YCBr (C2/m): calculated and measured properties

Superconducting temperature. Experiment gives 5.04 K and 5 K. Calculations give 6.1 K with isotropic Eliashberg theory in r2SCAN.

Band gap. Measurements give 0 eV (a metal, no gap). Calculations give 0.00 eV with PBEsol, 0.00 eV with rev-vdW-DF2, 0.00 eV with PBE+D3(BJ), 0.00 eV with r2SCAN+D4, 0.00 eV with optB86b-vdW, 0.00 eV with HSE06, 0.00 eV with PBE, 0.00 eV with vdW-DF-cx, 0.00 eV with r2SCAN+rVV10, 0.00 eV with r2SCAN and 0.00 eV with LDA.